Calculated properties

CdBa2As2 (space group #36) by r²SCAN+rVV10 -> mean atomic volume 32.2 Å³/atom [experiment: volume 32.18 Å³/atom (150 K, diffraction)]
PdSe (space group P63/mmc) by r2SCAN meta-GGA -> mean atomic volume 18.4 Å³/atom [experiment: PdSe (P42/mbc): volume 19.50 Å³/atom (153 K, diffraction)]
Nb3O (space group R-3c) by r2SCAN meta-GGA -> mean atomic volume 14.9 Å³/atom
In2Ag2Te3S (space group #5) by r2SCAN meta-GGA -> mean atomic volume 31.4 Å³/atom
K2NaVOF5 (space group I4mm) by r²SCAN+U -> mean atomic volume 14.1 Å³/atom
TiMg6O8 (space group #225) by HSE06 hybrid DFT -> mean atomic volume 10.0 Å³/atom
Cu2PdTi2 (space group #71), no spin by r2SCAN meta-GGA -> mean atomic volume 14.0 Å³/atom
ScCuS2 (space group #156) by r²SCAN+rVV10 -> mean atomic volume 17.9 Å³/atom [experiment: volume 18.40 Å³/atom (diffraction)]